Simulation summary

MoAlO₂ (R3̄m, no. 166), at 8 GPa by r²SCAN → volume 11 A^3/atom
ordered Zr₀.₇₅Ti₀.₂₅Se₂ (Imm2, no. 44) by GFN1-xTB (tight binding) → volume 24 A^3/atom
Mg₃BN₃ (P4/mmm, no. 123), +1% biaxial strain in the (001) plane by r²SCAN → volume 11 A^3/atom; vs measured: unstrained Mg3BN3 (P63/mmc): volume 12.46 Å³/atom (diffraction)
θ-Al₂O₃ (C2/m, no. 12), +1.2% uniaxial strain along [100] by HSE06 → volume 9 A^3/atom; vs measured: unstrained Al2O3 (C2/m): volume 9.37 Å³/atom (diffraction)